{"compound": "Sc3C2F", "space_group": "P-3m1", "system": "(11-20) surface, 5.0 Å film", "method": "HSE06 hybrid DFT", "calculated smallest direct gap [eV]": 0.974}
{"compound": "Pt2CuAl2", "space_group": "P3m1, #156", "system": "Ru-on-Pt substitution (RuPt) (next to 5 Al, 3 Cu and 3 Pt), 1-in-12 replacement", "method": "LAK", "density of electronic states g(E) within roughly 0.4 eV on either side of the Fermi level [states/eV per atom]": 0.423}
{"compound": "RhCo2Ni2", "space_group": "Immm, #71", "method": "MACE-MPA-0 (machine-learned potential)", "bulk modulus B [GPa]": 208}
{"compound": "TaWS4", "system": "Nb-on-Ta substitution (NbTa) in a sheet, 1-in-6 replacement", "method": "DFT (PBEsol)", "work function Φ [eV]": 5.9}
{"compound": "CuIn2Al3O8", "space_group": "P1", "method": "RPBE", "remark": "doubtful", "density of electronic states g(E) within roughly 0.4 eV on either side of the Fermi level [states/eV per atom]": 0.105}
{"compound": "(100) Mg2ZnO3 surface", "space_group": "P21/m, #11", "system": "10.2-Å-thick slab", "method": "DFT-LDA", "E_surf [J/m2]": 3.0}
{"compound": "ordered Sr3.5Ca0.5InBi", "space_group": "Fmm2, #42", "method": "PET-OMat-S (machine-learned potential)", "volume per atom [Å^3/atom]": 40}
{"compound": "indium monotelluride (InTe)", "space_group": "R3m, #160", "system": "2D sheet, 3 monolayers", "method": "SCAN", "calculated smallest direct gap [eV]": 0.966, "lab value": "InTe (P63/mmc): band gap 2.1 eV (film, 1 layer, scanning tunnelling spectroscopy)"}
{"compound": "Ta2Se3S", "space_group": "P3m1", "system": "neutral Ta vacancy (next to 6 Se), 24-atom cell, from the pure elements", "method": "DFT-LDA", "remark": "doubtful: it includes the strain energy of another functional's geometry", "E_form [eV]": 3.6}
{"compound": "spinel zinc thiochromite", "method": "PET-OMat-S (machine-learned potential)", "E_form [eV atom⁻¹]": -0.8}
{"compound": "ZnGeCSe", "space_group": "R3m", "system": "(11-20) surface, 7.1 Å film", "method": "vdW-DF2", "remark": "doubtful: it includes the strain energy of another functional's geometry", "E_surf [J/m2]": 0.5}
{"compound": "ordered W0.5Mo0.5S2", "space_group": "Pmma, #51", "system": "Re-on-Mo substitution (ReMo), 1-in-4 replacement", "method": "PBE+D3(BJ)", "calculated largest energy gap near the Fermi level [eV]": 0.510, "calculated ε(lowest unoccupied) − ε(highest occupied) [eV]": 0.000, "lab value": "undoped W0.5Mo0.5S2 (alloy, P63/mmc): band gap 1.4 eV (photoluminescence at ambient conditions)"}
{"compound": "CrFeTe2", "space_group": "Imm2, #44", "method": "PET-OMat-S (machine-learned potential)", "lowest zone-center optical phonon frequency (negative if imaginary) [cm-1]": 72.45}
{"compound": "TaW3S8", "space_group": "Cm, #8", "system": "2D sheet, 2 monolayers", "method": "r²SCAN+rVV10", "density of electronic states g(E) within roughly 0.2 eV on either side of the Fermi level [states/eV per atom]": 0.262}
{"compound": "InAlS3", "space_group": "R-3, #148", "system": "Si-on-Al substitution (SiAl), 1-in-6 replacement", "method": "PBE+D3(BJ)", "remark": "doubtful: it includes the strain energy of another functional's geometry", "ΔE_sub [eV]": 2.3}
{"compound": "Pb2TiSnO6", "space_group": "Amm2", "system": "neutral Sn-on-Pb antisite, 30-atom cell, from the pure elements", "method": "r2SCAN meta-GGA", "remark": "doubtful: it includes the strain energy of another functional's geometry", "E_form [eV]": 0.4}
{"compound": "(100) Ir2B3 surface", "space_group": "C2/m, #12", "system": "10.5-Å-thick slab", "method": "r2SCAN meta-GGA", "work function Φ [eV]": 5.4}
{"compound": "(11-20) PbSnSb2 surface", "space_group": "R3m, #160", "system": "8.3-Å-thick slab", "method": "DFT-LDA", "E_surf [J/m2]": 0.4}
{"compound": "Bi2Te2S", "space_group": "R-3m, #166", "system": "2D sheet, 3 monolayers", "method": "DFT-LDA", "electron affinity χ [eV]": 4.9}
{"compound": "indium (In)", "space_group": "I4/mmm, #139", "system": "(001) slab, 9.1-Å-thick slab", "method": "DFT-LDA", "calculated E_gap [eV]": 0.0, "lab value": "bulk In (I4/mmm): band gap 0 eV (a metal, no gap)"}
{"compound": "(11-20) ordered Cd0.5Zn0.5S0.5Se0.5 surface", "space_group": "R3m, #160", "system": "10.0-Å-thick slab", "method": "DFT (PBEsol)", "calculated smallest direct gap [eV]": 1.565, "lab value": "Cd0.5Zn0.5S0.5Se0.5 (wurtzite, P63mc): band gap 2.45 eV (film, 300 K, optical transmission)"}
{"compound": "zincblende germanium carbide", "space_group": "F-43m, #216", "method": "r²SCAN+D3(BJ)", "volume per atom [Å^3/atom]": 12}
{"compound": "(010) YCoC2 surface", "space_group": "Amm2, #38", "system": "11.3-Å-thick slab", "method": "DFT (PBE)", "E_surf [J/m2]": 2.3}
{"compound": "MnZnTe2", "space_group": "R3m, #160", "method": "PET-OMat-S (machine-learned potential)", "remark": "not the ground state", "volume per atom [Å^3/atom]": 31}